Computed values

Al2AsSb (space group R3m), biaxially strained by +0.8% in the (0001) plane by PBE+D3 → cell volume per atom 27 Å³ per atom
BaCaVO4 (space group I4mm) by DFT-LDA → cell volume per atom 13 Å³ per atom
Ti2W3CN4 (space group P3m1) by PET-MAD-S 1.6 (machine-learned potential) → cell volume per atom 10 Å³ per atom
InAl2AsBi2 (space group Cm) by PET-OMAD-S (machine-learned potential) → cell volume per atom 30 Å³ per atom
SnGe3C4 (space group C2/m) by r2SCAN meta-GGA → cell volume per atom 13 Å³ per atom
SiGe (space group P3m1) by DFT (PBEsol) → cell volume per atom 21 Å³ per atom
InAl2As3 (space group P3m1) by revPBE+D3(BJ) → cell volume per atom 25 Å³ per atom
FeNiZnPb (space group P4mm) by PET-OMat-S (machine-learned potential) → cell volume per atom 16 Å³ per atom
Sn3S2Se4 (space group R3), at 1.5 gigapascals by PET-MAD-S 1.6+D3(BJ) (machine-learned potential) → cell volume per atom 24 Å³ per atom
Cd2SSe (space group R3m), biaxially strained by -3% in the (0001) plane by DFT (PBEsol) → cell volume per atom 26 Å³ per atom
rhombohedral aluminium carbide, biaxially strained by +1.5% in the (11-20) plane by DFT (PBEsol) → cell volume per atom 12 Å³ per atom; vs experimental value: unstrained Al4C3 (R-3m): volume 11.42 Å³/atom (diffraction)
spinel ZnIn2O4 (space group Fd-3m), -2% uniaxial strain along [110] by DFT (PBEsol) → cell volume per atom 13 Å³ per atom
gamma-CuBr (space group F-43m), +1% biaxial strain in the (001) plane by PET-OMAD-S (machine-learned potential) → cell volume per atom 22 Å³ per atom; vs experimental value: unstrained CuBr (F-43m): volume 23.09 Å³/atom (diffraction)
Mo3Sb2 (space group R-3m), at 6 gigapascals by DFT (PBE) → cell volume per atom 19 Å³ per atom
Ti3Sn (space group Pm-3m) by DFT (PBEsol) → cell volume per atom 18 Å³ per atom
rhombohedral BaTiO3 (space group R3m), +0.8% biaxial strain in the (10-10) plane by WC → cell volume per atom 13 Å³ per atom; vs experimental value: unstrained BaTiO3 (R3m): volume 12.84 Å³/atom (diffraction)